[GW (G0W0@r2SCAN)] B4P3As in P3m1, +3.6% shear strain between [11-20] and [1-100]: calculated energy gap = 1.2 eV
[rev-vdW-DF2] RuPtP in F-43m, +1% biaxial strain in the (110) plane: calculated energy gap = 0.0 eV
[OFR2] AlGa in R-3m, -1% biaxial strain in the (0001) plane (remark: doubtful: the k-mesh, or the interpolation on it, may be too coarse): cell volume per atom = 16 A^3/atom
[r2SCAN+D3(BJ)] HfS4Se2Ti2 in Cm, at the lattice parameters of Ti2PtS4Se2: average distance from each atom to its closest neighbor = 2.440 Å, average nearest-neighbor distance at the 6-coordinate Hf site = 2.516 Å
[PBEsol] B3Ga4P7 in R3: conduction-band effective mass = 0.31 mₑ
[PBEsol] Co4Ni3Pt in Pmm2, (010) plane strained biaxially by +2%, remaining dimensions unchanged: magnetic moment per atom = 1.2 μ_B/atom
[PBEsol] Cs3RbSe2 in Ibam: conduction-band effective mass = 0.32 mₑ
[rev-vdW-DF2] TiPt2Se5Te in Cm: E_f = -0.5 eV per atom
[SevenNet-l3i5 (machine-learned potential)] Co3Cu6TiZr2 in Cmmm: maximum phonon frequency at Γ (simulation cell) = 256.5 cm-1, relative energy E_rel (reference: Fmmm ordering) = 0.500 meV/atom
[HSE06] Pb5STe2Se2 in Imm2, +1% uniaxial strain along [010]: calculated Eg (direct) = 0.818 eV
[HSE06+BSE] ferroelectric thiourea (CH4N2S): binding energy of the first direct exciton = 1.444 eV, energy of the lowest optically active exciton = 3.744 eV, refractive index n at 589 nm with electron-hole interaction = 1.973
[PBEsol] Hg4Se2Te3Zn in C2/m: theoretical density = 9.481 g/cm3, average distance from each atom to its closest neighbor = 2.812 Å, a-axis lattice constant = 13.61 Å, cell parameter along the b axis = 4.108 Å, c-axis length = 10.14 Å, β (conventional cell) = 119.5 °
[DD-PBE0] O2Se in Aea2: calculated Eg (direct) = 3.998 eV
[SCAN] CInLu3 in Pm-3m: cell volume per atom = 21 A^3/atom
[PET-OMat-S (machine-learned potential)] TiNb2Ir4Al in R-3m: E_f = -0.6 eV per atom
[PBEsol+SOC] Fe in Fm-3m, +1% [111] uniaxial strain (remark: doubtful): magnetic moment per atom = 0.4 μ_B/atom; vs expt.: unstrained Fe (bcc ferrite (α)): saturation moment per atom 2.22 μB
[LDA] As2SSc3 in P-3m1: near-Fermi-level density of states (DOS, window half-width ≈ 0.2 eV) = 0.321 states/eV per atom
[r2SCAN] Mn3NiPt4 in Cmmm, +1.2% [100] uniaxial strain: calculated energy gap = 0.0 eV
[PBEsol] Ta2W7 in P-3m1: E_f = -0.1 eV per atom
[PBEsol] La4Ni4Ge2AsP in Imm2, +1.6% uniaxial strain along [010]: cell volume per atom = 20 A^3/atom
[LDA] Sc3Rh2Ag3 in P-62m, on the lattice of Sc3Co2Ag3: calculated energy gap = 0.0 eV
[r2SCAN] Ag2CoO2Se2Sr2 in I4/mmm: cell volume per atom = 18 A^3/atom
[PBEsol+DMFT] hexagonal close-packed Nb: largest lasting magnetic moment of any d shell in the paramagnetic regime = 0.122 μB, max. instantaneous d moment = 1.751 μB, mass enhancement m*/m = 1.129
[r2SCAN+D3(BJ)] SrAg2Si2 in I4/mmm, +2% biaxial strain in the (001) plane, other dimensions held: near-Fermi-level density of states (DOS, window half-width ≈ 0.2 eV) = 0.306 states/eV per atom
[r2SCAN+rVV10] L12 Fe3Ga, -2.25% strain along [111], no Poisson relaxation: near-Fermi-level density of states (DOS, window half-width ≈ 0.2 eV) = 0.372 states/eV per atom, ⟨vF⟩ = 3.562 10⁵ m/s, DOS spin polarization near EF = -50.05 %, maximum site-projected spin moment = 2.514 μB, E_strain = 7.502 meV/atom, longitudinal stress in uniaxial tension (+) or compression (−) = -9.024 GPa; vs expt.: unstrained Fe3Ga (Fm-3m): ordered moment 2.5 μB (for Fe)
[HSE06+D3] SbN9 in R-3, at 2 GPa: calculated energy gap = 3.6 eV
[TPSSh] MnSe in P-3m1: photon energy at which the absorption coefficient reaches 10 μm⁻¹ = 2.908 eV, reflectivity R(λ = 589 nm) = 21.77 %, refractive index at 589 nm = 2.749, optical extinction coefficient at a wavelength of 589 nm = 0.000, refractive index at 193 nm = 2.198, optical extinction coefficient at a wavelength of 193 nm = 1.176; vs expt.: MnSe (Fm-3m): refractive index 3.12 (at 589 nm)
[LDA+U] Br6NbV in Fm-3m: near-Fermi-level density of states (DOS, window half-width ≈ 0.2 eV) = 0.479 states/eV per atom, DOS spin polarization near EF = -99.25 %, maximum site-projected spin moment = 2.531 μB
[SCAN] BCCu2In2Rh4 in I4/mmm (remark: doubtful: it includes the strain energy of another functional's geometry): E_f = -0.2 eV per atom
[LDA] LiNbRhTl in F-43m: calculated Eg (direct) = 0.949 eV
[LDA] CrRh3 in Pm-3m: magnetic moment per atom = 0.3 μ_B/atom
[LDA] In3GaP2Bi2 in Amm2, on the lattice of In3GaP2Sb2: near-Fermi-level density of states (DOS, window half-width ≈ 0.2 eV) = 0.070 states/eV per atom